Computed values

crystal & symmetry & case & theory & remark & result & expt. \\
\hline
Cu$_{3}$LaO$_{4}$ & Pm-3n, No. 223 & - & r²SCAN & - & mean phonon frequency ⟨ω⟩ for La atoms 142 cm^-1; mean phonon frequency ⟨ω⟩ for Cu atoms 177 cm^-1; mean phonon frequency ⟨ω⟩ for O atoms 350 cm^-1 & - \\
In$_{2}$P$_{4}$SnZn & I-42m, No. 121 & - & HSE06+SOC & - & undoped a-axis Seebeck coefficient at 900 K -454 uV/K; intrinsic S$_{cc}$(900 K) -420 uV/K & - \\
Ba$_{2}$N$_{2}$Si & Cmce, No. 64 & - & r²SCAN & - & first moment of the normalized phonon density of states 255 cm^-1; Debye temperature from the mean lattice vibrational frequency 490 K; largest phonon band gap 259 cm^-1; E$_{ZPE}$ 47.5 meV/atom; c$_{V}$(298 K) 0.320 kJ/(kg K) & - \\
half-Heusler GeIrNb & - & mobile electrons & HSE06+SOC & - & S at carrier concentration 1e+18 cm⁻³ and T = 300 K -428 uV/K; S at carrier concentration 1e+19 cm⁻³ and T = 300 K -236 uV/K; S at carrier concentration 1e+20 cm⁻³ and T = 300 K -83 uV/K; S at carrier concentration 1e+21 cm⁻³ and T = 300 K -27 uV/K & - \\
BLaPt$_{2}$ & P6$_{2}$22, No. 180 & - & r2SCAN+SOC & The undoped crystal's own electrons and holes change the coefficient by 10 μV/K or more up to 10²¹ per cm³ at 300 K, up to 10²¹ at 600 K and up to 10²¹ at 900 K, and the second set's often at heavier doping and lower temperature too. Those values, of which some even have their sign reversed, hang on the overlap, and on giving electrons and holes the same relaxation time. r2SCAN can close a real gap. HSE06 gives these bands no gap & undoped a-axis Seebeck coefficient at 300 K -8 uV/K; undoped a-axis Seebeck coefficient at 600 K -17 uV/K; undoped a-axis Seebeck coefficient at 900 K -23 uV/K; intrinsic S$_{cc}$(300 K) 10 uV/K; intrinsic S$_{cc}$(600 K) 17 uV/K; intrinsic S$_{cc}$(900 K) 20 uV/K & - \\
AgBiZnO4 & Imma & electrons & r2SCAN+SOC & The undoped crystal's own electrons and holes change the coefficient by 10 μV/K or more up to 10²⁰ per cm³ at 300 K, up to 10²⁰ at 600 K and up to 10²⁰ at 900 K, and the second set's often at heavier doping and lower temperature too. Those values hang on the overlap, and on giving electrons and holes the same relaxation time. r2SCAN can close a real gap. HSE06 gives these bands a gap of 0.37 eV & S at carrier concentration 1e+18 cm⁻³ and T = 300 K -32 uV/K; S at carrier concentration 1e+19 cm⁻³ and T = 300 K -34 uV/K; S at carrier concentration 1e+20 cm⁻³ and T = 300 K -48 uV/K; S at carrier concentration 1e+21 cm⁻³ and T = 300 K -17 uV/K & - \\
copper(II) selenite & P2$_{1}$/c, No. 14 & - & r2SCAN+rVV10 & - & average volume per atom 13 Å³ per atom & CuSeO3 (P-1): volume 13.20 Å³/atom (diffraction) \\
Br$_{3}$NbSe & P2/c, No. 13 & - & HSE06+SOC & - & intrinsic σ/τ at 900 K 0.00017 ×10¹⁸ per Ω m s & - \\